Calculated properties

| Formula | Space group | Case | Method | Volume per atom [Å³/atom] | lab value |
|---|---|---|---|---|---|
| HfO2 | P42/nmc | +2% biaxial strain in the (001) plane | optB88-vdW | 11.4 | unstrained HfO2 (P21/c): volume = 11.53 Å³/atom (diffraction) |